First-principles data

compound, symmetry, observed, theory, remark, result
Na2ZnPtO4, P2/c, -, HSE06 hybrid DFT, -, calculated min. direct gap 3.68 eV
K3Se3Ti, C2/m, -, r2SCAN+rVV10, -, calculated min. direct gap 0.81 eV
CdSe5Zn4, I-4m2, "Cd0.2Zn0.8Se (alloy, zincblende, F-43m): band gap 2.37 eV (film, 300 K, spectroscopic ellipsometry)", HSE06 hybrid DFT, -, calculated min. direct gap 2.06 eV; D_calc 5.26 g/cm³; decomposition energy (negative if stable) 8 meV atom⁻¹
AuCdCuSe4Si, I-4, -, HSE06 hybrid DFT, -, calculated min. direct gap 0.99 eV
AgSbTe, Pnma, -, HSE06 hybrid DFT, -, calculated min. direct gap 0.17 eV; calculated E_g (with SOC) 0.00 eV; D_calc 5.89 g/cm³; decomposition energy (negative if stable) 5 meV atom⁻¹
Sr2ZnGe2OS6, P-421m, "band gap 3.3 eV (powder, 295 K, diffuse reflectance)", HSE06 hybrid DFT, -, calculated min. direct gap 3.67 eV
quartz-type AsBO4, P3121, -, HSE06 hybrid DFT, -, calculated min. direct gap 6.67 eV
CrMg2S8Sc3, R-3m, -, HSE06 hybrid DFT, -, calculated min. direct gap 2.79 eV
O3SrZn2, Cmc21, -, r2SCAN meta-GGA, -, calculated min. direct gap 2.12 eV
Al2CTe, I-42d, -, HSE06 hybrid DFT, -, calculated min. direct gap 1.40 eV
Mg3Se4Zn, P-43m, -, r2SCANh, -, calculated min. direct gap 3.37 eV; calculated E_g (with SOC) 3.24 eV; D_calc 3.72 g/cm³; decomposition energy (negative if stable) 16 meV atom⁻¹
Ag2BeSe4Sn, I-42m, -, HSE06 hybrid DFT, -, calculated min. direct gap 0.77 eV; D_calc 5.58 g/cm³; decomposition energy (negative if stable) 39 meV atom⁻¹
Li2O4PbSr, I-42m, -, HSE06 hybrid DFT, -, calculated min. direct gap 2.95 eV
C2SiSn, Pna21, -, HSE06 hybrid DFT, -, calculated min. direct gap 3.26 eV
SSe4Zn5, R3m, "ZnS0.2Se0.8 (P63mc): band gap 2.84 eV (nanostructure, UV-vis absorption edge)", HSE06 hybrid DFT, -, calculated min. direct gap 2.50 eV
pseudowollastonite-type SrGeO3, C2/c, "SrGeO3 (cubic perovskite, Pm-3m): smallest direct gap 3.5 eV", HSE06 hybrid DFT, -, calculated min. direct gap 5.36 eV
AgLa3O6, P2/m, -, r2SCANh, -, calculated min. direct gap 2.38 eV; calculated E_g (with SOC) 2.25 eV; D_calc 6.69 g/cm³; decomposition energy (negative if stable) -4 meV atom⁻¹
Ba2HgS3, Pnma, -, HSE06 hybrid DFT, -, calculated min. direct gap 2.37 eV; calculated E_g (with SOC) 2.34 eV
Cd3I2, Fddd, -, HSE06 hybrid DFT, -, calculated min. direct gap 1.63 eV
In2Rb4S5, P-1, -, HSE06 hybrid DFT, -, calculated min. direct gap 3.15 eV
Bi2LaLi3, P-3m1, -, HSE06 hybrid DFT, -, calculated min. direct gap 1.07 eV
monoclinic AlNbO4, C2/m, -, HSE06 hybrid DFT, -, calculated min. direct gap 5.47 eV; D_calc 4.36 g/cm³; decomposition energy (negative if stable) -31 meV atom⁻¹
pyrochlore O7Ti2Y2, -, density 5030 kg/m³, HSE06 hybrid DFT, -, calculated min. direct gap 4.56 eV; calculated E_g (with SOC) 4.54 eV; D_calc 5.02 g/cm³; decomposition energy (negative if stable) -5 meV atom⁻¹
beta-Al2TiO5, Cmcm, -, r2SCAN+rVV10, -, calculated min. direct gap 3.71 eV
Nb2O17Zr6, C2, -, r2SCANh, -, calculated min. direct gap 4.37 eV; calculated E_g (with SOC) 4.27 eV; D_calc 6.23 g/cm³; decomposition energy (negative if stable) 20 meV atom⁻¹
HfO4Sn, Cmmm, -, HSE06+D3, -, calculated min. direct gap 4.28 eV; D_calc 8.24 g/cm³; decomposition energy (negative if stable) 35 meV atom⁻¹
Ga2I6Sn, R3, -, HSE06 hybrid DFT, -, calculated min. direct gap 2.68 eV
Hf3O8Si, P-43m, -, HSE06 hybrid DFT, -, calculated min. direct gap 6.08 eV; D_calc 9.21 g/cm³; decomposition energy (negative if stable) 76 meV atom⁻¹
wurtz-stannite Cu2MgS4Si, -, "band gap 3.2 eV (powder, UV/Vis/NIR diffuse reflectance), density 3.392 g/cm³ (orthorhombic, from X-ray cell)", HSE06 hybrid DFT, -, calculated min. direct gap 3.06 eV; D_calc 3.37 g/cm³; decomposition energy (negative if stable) -26 meV atom⁻¹
GaO3Si, P43212, -, HSE06 hybrid DFT, -, calculated min. direct gap 4.88 eV
CuGePS, R3m, -, HSE06 hybrid DFT, -, calculated min. direct gap 0.66 eV; D_calc 4.37 g/cm³; decomposition energy (negative if stable) -14 meV atom⁻¹
GaNd3O6, Cmc21, -, r2SCANh, 4f levels left out, calculated min. direct gap 5.31 eV